Computed values

Task: estimate the r²SCAN result for Heusler MnCo₂Ge.
Answer: calculated E_gap 0.00 eV
In the lab, MnCo2Ge (Fm-3m) shows a band gap of 0 eV (L21 Heusler, metallic, no gap).

Q: What does r²SCAN give for wurtzite LiF [No. 186]?
A: The calculated E_gap is 8.58 eV.
Experiment gives LiF (Fm-3m) a band gap of 13.6 eV (direct, at zone centre).

Task: estimate the HSE result for MoRbCs₂O₃F₃ [No. 160].
Answer: calculated E_gap 5.56 eV

Task: estimate the r²SCAN result for AlMn [No. 62].
Answer: calculated E_gap 0.00 eV

Task: estimate the HSE result for SrZnC₂O₆ [No. 118].
Answer: calculated E_gap 5.55 eV

Q: What does r²SCAN give for K2NiF4-type CoLa₂O₄?
A: The calculated E_gap is 0.63 eV.

Q: What does r²SCAN give for Mg2NiCo2Se5 [P-4m2]?
A: The calculated E_gap is 0.48 eV.

Q: What does GGA-PBE give for Mn₂CaSi₂ [No. 139]?
A: The calculated E_gap is 0.00 eV.

Q: What does r²SCAN give for Heusler Ni2MnSn [Fm-3m]?
A: The calculated E_gap is 0.00 eV.

Task: estimate the r²SCAN result for K₆MoO₇SF₄ [No. 156].
Answer: calculated E_gap 3.79 eV

Q: What does r2SCAN+U give for In₂Fe₃F₁₅ [No. 123]?
A: The calculated E_gap is 4.11 eV.

Q: What does r2SCAN+U+rVV10 give for MnCs₂Cl₅ [No. 123]?
A: The calculated E_gap is 1.26 eV.

Task: estimate the HSE result for Li2ThO3 [C2/c].
Answer: calculated E_gap 4.86 eV

Q: What does r2SCAN+rVV10 give for MnYAsO [No. 129]?
A: The calculated E_gap is 0.74 eV.

Task: estimate the r²SCAN result for ordered YMnGe₀.₅Si₀.₅ [No. 99].
Answer: calculated E_gap 0.00 eV

Q: What does HSE give for SrO₂H₂ [No. 62]?
A: The calculated E_gap is 5.92 eV.

Task: estimate the HSE result for Ba₄KSb₃O [No. 140].
Answer: calculated E_gap 1.64 eV

Q: What does HSE give for ZnLa₂BaO₅ [No. 140]?
A: The calculated E_gap is 4.66 eV.
Experiment gives it an optical gap of 4.7 eV (roughly, from a Tauc plot for an indirect gap, at an unstated temperature, by diffuse reflectance, on a powder).

Q: What does r²SCAN give for CaRbAs [No. 129]?
A: The calculated E_gap is 1.86 eV.

Task: estimate the HSE result for MoCrK₆O₇F₄ [No. 156].
Answer: calculated E_gap 4.65 eV

Task: estimate the r²SCAN result for SrLi₂F₄ [No. 97].
Answer: calculated E_gap 7.90 eV

Task: estimate the r²SCAN result for Fe₂Ba₃O₅F₂ [No. 139].
Answer: calculated E_gap 1.78 eV

Q: What does HSE give for ordered Sr₀.₅Ca₀.₅O₂H₂ [No. 88]?
A: The calculated E_gap is 6.18 eV.

Task: estimate the r²SCAN result for SrBaB₂O₅ [No. 140].
Answer: calculated E_gap 4.49 eV